Calculated properties

Pb4AsTe2Br (P1), atomic ordering with Cm symmetry | DFT-PBE | theoretical bandgap: 0.31 eV
ZrTi3O8 (C222), -1.2% biaxial strain in the (100) plane | DFT-PBEsol | theoretical bandgap: 2.19 eV
ScPb2TaO6 (Amm2), +1% uniaxial strain along [001], other dimensions held | DFT (LDA) | theoretical bandgap: 2.79 eV
lithium silver fluoride (LiAgF2) (Pmn2_1) | PBE+D3 | theoretical bandgap: 1.17 eV
Na2Zn2CSe (P4mm), -1.5% uniaxial deformation along [110] | DFT-PBEsol | theoretical bandgap: 0.55 eV
Cd2PbSSe2 (I-4m2) | PBE0 | theoretical bandgap: 2.36 eV
cadmium chloride (CdCl2) (R-3m), (0001)-plane biaxial strain: +1.5%, cell clamped out of plane | rev-vdW-DF2 | theoretical bandgap: 3.18 eV; vs experiment: unstrained CdCl2 (R-3m): band gap = 6.4 eV (single crystal, near-normal-incidence reflectance)
tungsten platinum selenide (WPtSe4), 2D sheet | HSE03 | theoretical bandgap: 0.00 eV
cristobalite silica (P4_12_12) | DFT-PBE | theoretical bandgap: 5.57 eV; vs experiment: SiO2 (α-quartz, P3121): band gap = 8.9 eV
wurtzite ZnS (P63mc), +2.4% biaxial strain in the (0001) plane | GW (G0W0 from PBE) | theoretical bandgap: 3.00 eV; vs experiment: unstrained ZnS (2H, P63mc): band gap = 3.91 eV (2 K, gap at Gamma)
tantalum indium sulfide (TaInS2) (P-6m2), +1% uniaxial deformation along [1-100] | DFT-PBEsol | theoretical bandgap: 0.00 eV
cubic perovskite potassium cadmium fluoride | r2SCAN+D4 | theoretical bandgap: 3.79 eV